First-principles data

r2SCAN run on intermetallic MoAl5 (R-3c), indium-for-molybdenum substitution, sublattice concentration 1/8 finished: density of states N(E) averaged over approximately E_F ± 0.4 eV = 0.330 states/eV per atom
r2SCAN run on ordered Hf0.5Ti1.5CN (Pmmm) finished: density of states N(E) averaged over approximately E_F ± 0.4 eV = 0.278 states/eV per atom
LDA run on Sc5Si3 (P63/mcm) finished: density of states N(E) averaged over approximately E_F ± 0.4 eV = 0.728 states/eV per atom
HSE06 run on V2AlC MAX phase, silicon-for-carbon substitution, sublattice concentration 1/8 finished: density of states N(E) averaged over approximately E_F ± 0.4 eV = 0.445 states/eV per atom
rev-vdW-DF2 run on intermetallic Mg4In3 (P6_3/m), copper-for-magnesium substitution (next to 9 In and 3 Mg), sublattice concentration 1/16 finished: density of states N(E) averaged over approximately E_F ± 0.4 eV = 0.384 states/eV per atom
HISS run on intermetallic Pd3Pt2Ag3 (Amm2) finished: density of states N(E) averaged over approximately E_F ± 0.4 eV = 0.452 states/eV per atom
r2SCAN run on intermetallic Fe2Co3Pt3 (Pmmm) (remark: doubtful) finished: density of states N(E) averaged over approximately E_F ± 0.4 eV = 0.605 states/eV per atom
r2SCAN run on BaMgAg (I4/mmm), neutral Mg interstitial, 30-atom cell finished: density of states N(E) averaged over approximately E_F ± 0.4 eV = 0.722 states/eV per atom
HSEsol run on niobium sulfide NbS (P3m1) finished: density of states N(E) averaged over approximately E_F ± 0.4 eV = 0.466 states/eV per atom
r2SCAN run on CaAu2In (Fm-3m), Hg substituting for Au, 1 in 16 finished: density of states N(E) averaged over approximately E_F ± 0.4 eV = 0.352 states/eV per atom
PBEsol run on scandium manganese molybdenum oxide Sc2MnMoO6 (R3) (remark: doubtful) finished: density of states N(E) averaged over approximately E_F ± 0.4 eV = 0.368 states/eV per atom, electron spin polarization in an energy window around E_F = -75.36 %, largest on-site spin moment = 4.082 μB
r2SCAN run on hafnium nickel silicide Hf4NiSi (P4/mcc), neutral silicon-on-nickel antisite, 24 atoms/cell finished: density of states N(E) averaged over approximately E_F ± 0.4 eV = 0.806 states/eV per atom
r2SCAN run on HfNbV2C4 (R3m) finished: density of states N(E) averaged over approximately E_F ± 0.4 eV = 0.391 states/eV per atom
PBEsol run on W4MnCr7Ge2Si2 (Fmm2) finished: density of states N(E) averaged over approximately E_F ± 0.4 eV = 0.983 states/eV per atom, electron spin polarization in an energy window around E_F = -10.78 %, largest on-site spin moment = 0.776 μB, E_mix (ref. W2Mn4GeSi and W2Cr4GeSi, both P4/mmm) = 5.752 meV/atom
r2SCAN run on MnFePd3Ni3 (P4mm), Ag substituting for Mn, 1 in 4 finished: density of states N(E) averaged over approximately E_F ± 0.4 eV = 0.601 states/eV per atom, electron spin polarization in an energy window around E_F = -49.91 %, total spin magnetic moment of the cell = 36.22 μB, largest on-site spin moment = 3.956 μB
r2SCAN+SOC run on Sc9Bi3CN2 (P-3m1) finished: density of states N(E) averaged over approximately E_F ± 0.4 eV = 0.777 states/eV per atom, E_mix (ref. Sc3BiN and Sc3BiC, both Pm-3m) = -1.175 meV/atom
r2SCAN run on barium rhodium palladium antimonide Ba2Rh3PdSb4 (C222) finished: density of states N(E) averaged over approximately E_F ± 0.4 eV = 0.599 states/eV per atom
r2SCAN+SOC run on Y8BTe4S3 (R-3m) finished: density of states N(E) averaged over approximately E_F ± 0.4 eV = 0.317 states/eV per atom
mBEEF run on Zr3NiCu2Al3 (P31m), Zn substituting for Cu, 1 in 6 finished: density of states N(E) averaged over approximately E_F ± 0.4 eV = 0.490 states/eV per atom
HSE06 run on tantalum manganese germanide TaMnGe (P-62m), zirconium-for-tantalum substitution, sublattice concentration 1/9 finished: density of states N(E) averaged over approximately E_F ± 0.4 eV = 0.327 states/eV per atom, electron spin polarization in an energy window around E_F = 25.19 %, total spin magnetic moment of the cell = 27.99 μB, largest on-site spin moment = 3.604 μB
r2SCAN+rVV10 run on intermetallic La5CoAu2 (Pbam) finished: density of states N(E) averaged over approximately E_F ± 0.4 eV = 0.971 states/eV per atom
PBEsol run on strontium molybdenum vanadium oxide Sr4MoVO8 (Cmmm) finished: density of states N(E) averaged over approximately E_F ± 0.4 eV = 0.315 states/eV per atom, electron spin polarization in an energy window around E_F = 27.66 %, largest on-site spin moment = 0.816 μB
HSE06 run on intermetallic Pt4CuAg (I-4m2) (remark: doubtful) finished: density of states N(E) averaged over approximately E_F ± 0.4 eV = 0.258 states/eV per atom
HSE06 run on intermetallic MgZr9In2 (P4/mmm) finished: density of states N(E) averaged over approximately E_F ± 0.4 eV = 0.743 states/eV per atom
PBEsol run on intermetallic SrTiPt2Al (I-4m2), neutral aluminum-on-titanium antisite, 25 atoms/cell finished: density of states N(E) averaged over approximately E_F ± 0.4 eV = 0.763 states/eV per atom
r2SCAN+SOC run on Zn2AlTe4 (P-42m), Cd substituting for Al, 1 in 4 finished: density of states N(E) averaged over approximately E_F ± 0.4 eV = 0.523 states/eV per atom
PBEsol run on intermetallic MnFe6Ga6 (Immm), neutral gallium vacancy (6-fold site), 26 atoms/cell finished: density of states N(E) averaged over approximately E_F ± 0.4 eV = 0.598 states/eV per atom, electron spin polarization in an energy window around E_F = -14.70 %, total spin magnetic moment of the cell = 27.83 μB, largest on-site spin moment = 3.248 μB
rev-vdW-DF2 run on Ta4Nb2VC7 (R3m), Si substituting for C (site 6 of 7), 14.3% Si finished: density of states N(E) averaged over approximately E_F ± 0.4 eV = 0.463 states/eV per atom
PBEsol run on intermetallic Mg5Zn (P4/mmm), neutral hydrogen at an interstitial site, 54 atoms/cell finished: density of states N(E) averaged over approximately E_F ± 0.4 eV = 0.392 states/eV per atom
HSE06 run on magnesium vanadium oxide MgV2O4 (Imma) finished: density of states N(E) averaged over approximately E_F ± 0.4 eV = 0.000 states/eV per atom, largest on-site spin moment = 1.712 μB [expt.: MgV2O4 (tetragonally distorted spinel, I-4m2): ordered moment 0.47 μB (for V, neutron diffraction)]
r2SCAN-L run on hcp Al finished: density of states N(E) averaged over approximately E_F ± 0.4 eV = 0.433 states/eV per atom
HSE06 run on zirconium silicide Zr2Si (I4/mcm) finished: density of states N(E) averaged over approximately E_F ± 0.4 eV = 0.381 states/eV per atom